Simulation summary

revPBE gives beta-pyrochlore Os2CsO6 a volume of 15.2 Å³/atom. optB86b-vdW predicts that siderite (FeCO3) (space group R-3c) has a theoretical energy band gap of 0.19 eV. GGA-PBE gives Ru4PrP12 (space group #204) a formation energy of -0.68 eV/atom. PBE+D3 predicts that Th3P4-type La3Se4 has a lattice parameter a of 8.978 Å. Measurements on it find a = 9.06 Å (diffraction). optB86b-vdW predicts that EuCd2P2 (space group P-3m1) has a volume of 22.6 Å³/atom. r²SCANh predicts that dimorphite (As4S3) (space group Pnma) has a volume of 29.3 Å³/atom. In the lab, it shows a volume of 26.08 Å³/atom (diffraction). HSE06, Reuss's bound, as under hydrostatic pressure predicts that KPb2Cl5 (space group P21/c) (remark: it relaxed far from the starting structure) has a K0 of 16 GPa. MS2 gives chalcopyrite silver gallium disulfide a C33 of 77.1 GPa, a C44 of 17.0 GPa and a C66 of 32.0 GPa. Experiment gives it a C33 of 75.1 GPa (chalcopyrite), a C44 of 24.1 GPa (tetragonal, single crystal, 298 K) and a C66 of 30.8 GPa (chalcopyrite, Brillouin scattering). LAK predicts that AgCs2F4 (space group #64) has a formation energy of -2.46 eV/atom. r²SCAN gives MnGeP2 (space group I-42d) a volume of 20.6 Å³/atom. HSE06+D3 predicts that scheelite-type calcium molybdenum oxide (space group #88) has a shear modulus of a randomly oriented polycrystal of 42.4 GPa, a polycrystalline Young's modulus E of 109 GPa, a ν (polycrystalline) of 0.289, a C11 of 158 GPa, a C12 of 67.7 GPa and a C13 of 49.6 GPa. In experiments on it, the shear modulus is 39.84 GPa (293 K, Hill average from single-crystal elastic constants), the Young's modulus is 103 GPa, the Poisson's ratio is 0.291 (293 K, Hill average from single-crystal elastic constants), the C11 is 144 GPa (powellite, single crystal, 298 K), the C12 is 64.8 GPa (single crystal, 293 K) and the C13 is 46.6 GPa (tetragonal, single crystal, 298 K). r²SCAN+D4 predicts that orthorhombic Ag2SO4 (space group Fddd) has a theoretical energy band gap of 1.70 eV. In experiments on it, the band gap is 3.86 eV (orthorhombic, powder, 300 K, UV-vis-NIR diffuse reflectance). r²SCAN predicts that Ca2N (space group R-3m) has a volume of 23.9 Å³/atom. Experimentally, it has a volume of 24.02 Å³/atom (298 K, diffraction). GGA-PBE predicts that calomel (mercury monochloride) has a top Γ-point phonon frequency ν_max with the long-range dipole-dipole (LO-TO) correction of 284 1/cm. MS2 predicts that iron(II) metasilicate orthopyroxene (remark: in its own antiferromagnetic order) has a total magnetic moment per atom of 0.00 μ_B/atom. an optimally tuned hybrid with spin-orbit coupling gives defect chalcopyrite In2HgTe4 (space group #82) (r2SCAN+rVV10 optimized structure) a theoretical energy band gap of 1.12 eV. Measurements on it find a band gap of 0.86 eV. optB88-vdW predicts that vacancy-ordered double perovskite cesium hexabromotellurate(IV) has a lattice parameter a of 10.924 Å. Experiment gives Cs2TeBr6 (Fm-3m) a = 10.916 Å (single crystal, 293 K, single-crystal X-ray diffraction). BEEF-vdW, with its ensemble's spread gives L12 Pt3Tm a formation energy of -1.07 eV/atom. When Pt3Tm (Pm-3m) is measured, the formation enthalpy is -364.4 kJ/mol, or -0.9442 eV/atom (powder, direct synthesis calorimetry). LDA predicts that rhombohedral Bi2Se3 (space group R-3m) has a K0 of 44 GPa. When Bi2Se3 (R-3m) is measured, the bulk modulus is 53 GPa (rhombohedral tetradymite, 300 K, high-pressure powder XRD). r²SCAN with independent particles and r²SCAN's gap gives B1 strontium monoxide (geometry optimized with r2SCAN) an ε∞ of 3.58. When it is measured, the electronic permittivity is 3.5. B3LYP predicts that cubic trisilicon tetranitride has a lattice parameter a of 7.758 Å. Experimentally, it has a = 7.738 Å (γ, spinel). r²SCAN+rVV10 predicts that vacancy-ordered double perovskite Rb2TeBr6 (space group Fm-3m) has a volume of 34.0 Å³/atom. B3LYP gives Cu4KAsS4 (space group #4) (remark: it relaxed far from the starting structure) a theoretical energy band gap of 2.95 eV. an optimally tuned hybrid with spin-orbit coupling gives Hg3AsS4Cl (space group P63mc) (on the r2SCAN structure) a theoretical energy band gap of 2.65 eV. In the lab, it shows an optical gap of 2.41 eV (taken as an indirect gap, at room temperature, from a Tauc plot of absorption, on a single crystal). r²SCAN gives orthorhombic calcium metatantalate (geometry optimized at the r²SCAN-D4 level) an ε∞ of 4.56. revPBE predicts that rock-salt samarium(II) telluride (explicit 4f valence electrons) has a volume of 35.6 Å³/atom. HSEsol gives zirconium(III) chloride (space group #193) a lattice parameter a of 6.730 Å and a c lattice constant of 6.037 Å. Measurements on it find a = 6.384, c = 6.134 Å (powder, Guinier X-ray diffraction). HSEsol gives spinel zinc manganese oxide a lattice parameter a of 5.655 Å and a c lattice constant of 9.179 Å. As measured, it has a = 5.72, c = 9.245 Å (hetaerolite). RPA gives Hf3Si2 (space group #127) (geometry optimized with r2SCAN) a formation energy of -0.73 eV/atom. BEEF-vdW gives alpha-dicobalt silicate a total magnetic moment per atom of 0.21 μ_B/atom. GGA-PBE gives triphylite (lithium iron(II) phosphate) a Fe spin magnetic moment ms of 3.31 Bohr magnetons. When it is measured, the ordered moment is 3.93 μB (olivine, single crystal, for Fe, 10 K, single-crystal neutron diffraction). GGA-PBE gives B2 CoAl (space group Pm-3m) a volume of 11.6 Å³/atom.